Q: What does r2SCAN+D3(BJ) give for ZnTaNO2 (space group I4/mcm, No. 140)?
A: The mean atomic volume is 11.3 A^3/atom.

Q: What does PET-OMAD-S (machine-learned potential) give for 2H-silicon carbide (space group P63mc, No. 186) (-1.5% isotropic strain within the (11-20) plane)?
A: The mean atomic volume is 10.1 A^3/atom.
In the lab, unstrained SiC (P63mc) shows a volume of 10.34 Å³/atom (diffraction).

Q: What does DFT-PBEsol give for Ga4As3Sb (space group P-4m2, No. 115)?
A: The mean atomic volume is 24.0 A^3/atom.

Task: estimate the DFT-r2SCAN result for Na2YBiTeSe3 (space group Pm, No. 6).
Answer: mean atomic volume 27.9 A^3/atom

Task: estimate the DFT (LDA) result for Ba2Rh (space group P-3m1, No. 164).
Answer: mean atomic volume 37.5 A^3/atom

Task: estimate the rVV10 result for BiSbTe3 (space group Pmn21, No. 31).
Answer: mean atomic volume 35.8 A^3/atom

Task: estimate the DFT-PBEsol result for SnSiGe2 (space group Pmn21, No. 31).
Answer: mean atomic volume 24.6 A^3/atom

Task: estimate the SG4 result for Ti3TaN (space group Pm-3m, No. 221).
Answer: mean atomic volume 14.1 A^3/atom

Task: estimate the DFT-PBEsol result for PbSi6C7 (space group I-4m2, No. 119).
Answer: mean atomic volume 11.3 A^3/atom

Task: estimate the PET-OMat-S (machine-learned potential) result for Zr8Fe3Ge (space group P422) (remark: doubtful: it relaxed to a cell whose proportions differ from the given one's by over 8%).
Answer: mean atomic volume 19.2 A^3/atom

Q: What does MS1 give for magnesium cyanamide (space group R-3m, No. 166)?
A: The mean atomic volume is 10.9 A^3/atom.

Task: estimate the PET-OMAD-S (machine-learned potential) result for YSi2NbO8 (space group I-4m2, No. 119).
Answer: mean atomic volume 11.0 A^3/atom

Q: What does vdW-DF-C09 give for YCuIn (space group P63/mmc)?
A: The mean atomic volume is 20.7 A^3/atom.

Q: What does DFT (LDA) give for Cu3Au-type PdCu3 (at 4.5 GPa)?
A: The mean atomic volume is 11.6 A^3/atom.
Experimentally, PdCu3 (Pm-3m) at ambient pressure has a volume of 12.56 Å³/atom (diffraction).

Task: estimate the DFT-PBEsol result for YTl2BiSe2S2 (space group P2/m).
Answer: mean atomic volume 27.1 A^3/atom

Task: estimate the DFT-HSE06 result for Cu2InBTe3Se (space group P1, No. 1).
Answer: mean atomic volume 24.7 A^3/atom

Task: estimate the MACE-MPA-0 (machine-learned potential) result for Ge4S2SeTe (space group Cm, No. 8) (at 2 GPa).
Answer: mean atomic volume 22.3 A^3/atom

Task: estimate the DFT-HSE06 result for wurtzite lithium chloride.
Answer: mean atomic volume 20.6 A^3/atom
Measurements on LiCl (Fm-3m) find a volume of 17.00 Å³/atom (diffraction).

Task: estimate the DFT-r2SCAN result for NbZrCN (space group R3m, No. 160).
Answer: mean atomic volume 11.7 A^3/atom

Task: estimate the DFT-PBEsol result for Pt2Pd2Cd (space group Immm, No. 71).
Answer: mean atomic volume 15.4 A^3/atom

Task: estimate the optB86b-vdW result for YScPtPd (space group F-43m).
Answer: mean atomic volume 19.3 A^3/atom

Task: estimate the PET-OMat-S (machine-learned potential) result for scandium(III) sulfide (space group C2/m, No. 12) (-0.75% strain applied along the [010] axis).
Answer: mean atomic volume 21.5 A^3/atom

Task: estimate the DFT-r2SCAN result for Ti2Ag2C (space group R-3m, No. 166).
Answer: mean atomic volume 14.8 A^3/atom

Q: What does DFT (LDA) give for Sc2LaNi (space group P4mm, No. 99)?
A: The mean atomic volume is 21.4 A^3/atom.